DFT results

Calculations on HfK2S3 (space group P6_3/mcm) with r2SCAN yield an atomic volume of 25 Å^3/atom.
Calculations on NaCaBN2 (space group Cmcm) with r2SCAN yield an atomic volume of 13 Å^3/atom.
Calculations on ReTlK2O6 (space group Fm-3m) with r2SCAN yield an atomic volume of 14 Å^3/atom.
With r2SCAN, we obtain for LiSrCa (space group I4mm) an atomic volume of 40 Å^3/atom.
With r2SCAN, we obtain for AcMn2LaO6 (space group R32) an atomic volume of 12 Å^3/atom.
Calculations on Co5Ce2P3 (space group P-4m2) with r2SCAN yield an atomic volume of 14 Å^3/atom.
With PBE, we obtain for ZrO2 (space group P21/m) an atomic volume of 12 Å^3/atom. As measured, ZrO2 (P21/c) has a volume of 11.74 Å³/atom (diffraction).
With r2SCAN, we obtain for Cu17Y2 (space group R-3m) an atomic volume of 13 Å^3/atom.
With r2SCAN+rVV10, we obtain for HT-InLi3Br6 an atomic volume of 25 Å^3/atom.
With HSE06, we obtain for MgLi2Si (space group F-43m) an atomic volume of 16 Å^3/atom.
Calculations on Mo11K5O31 (space group Pm) with r2SCAN+U yield an atomic volume of 13 Å^3/atom.
With r2SCAN, we obtain for glaserite-type V2YbK3O8 an atomic volume of 16 Å^3/atom. Measurements on it find a volume of 16.00 Å³/atom (293 K, diffraction).
With r2SCAN+rVV10, we obtain for BiPbCsBr6 (space group P2_1) an atomic volume of 36 Å^3/atom.
Calculations on Sn3CdAu (space group R3m) with r2SCAN yield an atomic volume of 29 Å^3/atom.
With PBE, we obtain for CuAl2-type chromium diantimonide (space group I4/mcm) an atomic volume of 20 Å^3/atom. Measurements on CrSb2 (Pnnm) find a volume of 22.59 Å³/atom (diffraction).
Calculations on VTiLi2O4 (space group P2/m) with r2SCAN+U yield an atomic volume of 9 Å^3/atom.
Calculations on Co2NbZrH6 (space group Amm2) with r2SCAN yield an atomic volume of 8 Å^3/atom.
Calculations on CoCl2 (space group P42/nmc) with r2SCAN+rVV10 yield an atomic volume of 23 Å^3/atom. In experiments on CoCl2 (R-3m), the volume is 21.09 Å³/atom (diffraction).
Calculations on CoAgF5 (space group C2/c) with r2SCAN+U yield an atomic volume of 14 Å^3/atom. Measurements on it find a volume of 13.41 Å³/atom (293 K, diffraction).
With PBE, we obtain for Nb3Si (space group I-4) an atomic volume of 17 Å^3/atom. Measurements on Nb3Si (Pm-3m) find a volume of 18.79 Å³/atom (diffraction).
With PBEsol, we obtain for AuTi2N MAX phase an atomic volume of 13 Å^3/atom.
Calculations on AgKCsSb (space group Pbcm) with r2SCAN+rVV10 yield an atomic volume of 37 Å^3/atom.
Calculations on RhCo (space group Pmma) with PBEsol yield an atomic volume of 12 Å^3/atom.
With r2SCAN, we obtain for Be4Zr3Si2 (space group P-62m) an atomic volume of 14 Å^3/atom.